First-principles data

Within DFT (LDA), InGaSe2 (P-3m1) (remark: doubtful: it includes the strain energy of another functional's geometry) is found to have a ΔHf of -0.47 eV atom⁻¹.

Hg3Zn2CdS3Se3 (P31m, no. 157) was studied in DFT (LDA), where its theoretical band gap equals 0.15 eV.

Within DFT (r2SCAN), a (110)-oriented Mo surface (Im-3m, no. 229) (slab thickness = 19.9 Å) is found to have a work function φ of 4.58 eV. Measurements on it find a work function of 4.95 eV ((110) face).

Within DFT (LDA), a 2D sheet of GeBiSbTe4 (R3m, no. 160) (layer count 2) (remark: doubtful) is found to have a work function φ of 4.36 eV.

Within PBE+D3(BJ), a 2D sheet of 3R-MoS2 (R3m, no. 160) (layer count 2) is found to have an average nearest-neighbour interatomic distance of 2.401 Å, a thickness excluding van der Waals radii of 9.155 Å and a mean interlayer d-spacing of 6.022 Å.

Within revPBE+D3(BJ), a (11-20)-oriented SnGe3 surface (R3m, no. 160) (hydrogen-terminated film, 6.4 Å thick) is found to have a theoretical smallest direct gap of 1.202 eV.

Within DFT (r2SCAN), the neutral V_Se defect in ThGeSe (I4/mmm, no. 139) (30-atom host supercell, chemical potentials taken from the elemental phases) is found to have an E_f of 4.45 eV.

Within DFT-PBEsol, the neutral V_Ta defect in Ta2NbC3 (P-3m1, no. 164) (24-atom host supercell, chemical potentials taken from the elemental phases) is found to have an E_f of 4.71 eV.

The Zn_Ga defect (site 2 of 2) in GaAl2N3 (Cm, no. 8) (substituted fraction x = 1/6) was studied in HSEsol (remark: doubtful), where its total spin moment ms of the cell equals 1 μ_B and its largest on-site spin moment equals 0.180 μ_B.

A 2D sheet of InGaSeTe (R3m, no. 160) (thickness 1 layer) was studied in r²SCAN+D3(BJ) (remark: doubtful), where its ionization energy equals 5.16 eV.

The Hg_Ga defect (site 1 of 2) in Ga2Al4PAs5 (P3m1, no. 156) (25% Hg-doped) was studied in DFT-PBEsol, where its a-axis lattice constant equals 3.977 Å, its unit-cell edge length c equals 19.93 Å, its average bond length at the dopant site (4 nearest neighbors) equals 2.622 Å and its relative change in mean atomic volume equals 1.474 %.

Within DFT-PBEsol, a (001)-oriented Au3Ag2 surface (Immm, no. 71) (slab thickness = 21.5 Å) is found to have an average DOS within approximately ±0.2 eV of the Fermi level of 0.271 states/eV per atom.

The (010) surface of beta-Ga2Se3 (Cc) (12.0 Å film) was studied in DFT-PBE, where its electron affinity (EA) equals 4.16 eV.

Within DFT-PBEsol, LiInTe2 (P3m1, no. 156) is found to have a lowest ω_opt(Γ) (< 0 if imaginary) of 24.90 cm⁻¹.

The neutral H_i defect in Nb2SSe3 (P-6m2, no. 187) (36-atom host supercell, chemical potentials taken from the elemental phases) was studied in PET-MAD-S 1.6 (machine-learned potential) (remark: doubtful: it includes the strain energy of another functional's geometry), where its E_f equals -0.47 eV.

Within hybrid DFT (HSE06), a 2D sheet of Bi4Se3Te3 (P2/m, no. 10) (layer count 2) is found to have an ionization energy of 5.54 eV.